Calculated properties

When a neutral As-site vacancy (next to 3 Al and 1 In) in ordered In<sub>0.25</sub>Al<sub>0.75</sub>P<sub>0.5</sub>As<sub>0.5</sub> (P3m1) (72-atom cell) is calculated with PBEsol (remark: doubtful: the moment doesn't fit the electron count, so bands are partly filled on this k-mesh), the calculated maximum gap around the Fermi energy is 0.585 eV and the calculated energy of the lowest unoccupied state relative to the highest occupied state is 0.000 eV.
When HgAl2Te2Se2 (P1) is calculated with r2SCAN (remark: doubtful), the directionally averaged hole effective mass (harmonic mean) is 0.888 mₑ.
We ran HSE06 on a substitutional Hf impurity at the Sc site in Sn<sub>6</sub>ScCa (P4/mmm) (1 in 4) and found that its ΔE<sub>sub</sub> is 1.22 eV.
We ran HSE06 on Cd substituting for Sn (site 5 of 5) in Zr4NbNi5Sn5 (R3m) (1 in 15) and found that its ΔE<sub>sub</sub> is 1.74 eV.
We ran HSE06 on Mg6RhAg2 (P-3m1) and found that its calculated bandgap energy is 0.00 eV.
When a substitutional I impurity at the Te site (site 3 of 6) in ordered Cd<sub>0.25</sub>Zn<sub>0.75</sub>S<sub>0.25</sub>Te<sub>0.75</sub> (Pm) (1 in 12) is calculated with PET-OMat-S (machine-learned potential), the ΔE<sub>sub</sub> is 0.37 eV.
When the (100) facet of weissbergite (TlSbS<sub>2</sub>) (8.6 Å film) is calculated with r2SCAN, the surface energy is 0.26 J/m2.
Experimentally, Ir2Mg (P63/mmc) has a volume of 16.17 Å³/atom (diffraction). When hexagonal Laves phase Ir<sub>2</sub>Mg is calculated with PBEsol, the mean atomic volume is 16.0 Å³/atom.
We ran r2SCAN on a thin film exposing the (100) face of CoZrBC (about 10 Å thick (on the ordered crystal's own axes)) and found that its calculated bandgap energy is 0.00 eV.
We ran HSE06 on a substitutional Cl impurity at the O site in YAsO (Cm) (1 in 10) (remark: doubtful: it includes the strain energy of another functional's geometry) and found that its ΔE<sub>sub</sub> is 4.11 eV.
We ran r2SCAN on PbCa<sub>2</sub>SrTe<sub>4</sub> (P2/m) and found that its a is 7.963 Å, its cell length b is 4.598 Å and its unit-cell parameter c is 7.995 Å.
As measured, ZnSc (Pm-3m) has a = 3.35 Å (diffraction). When B2 ZnSc (Pm-3m) is calculated with r2SCAN, the a is 3.334 Å.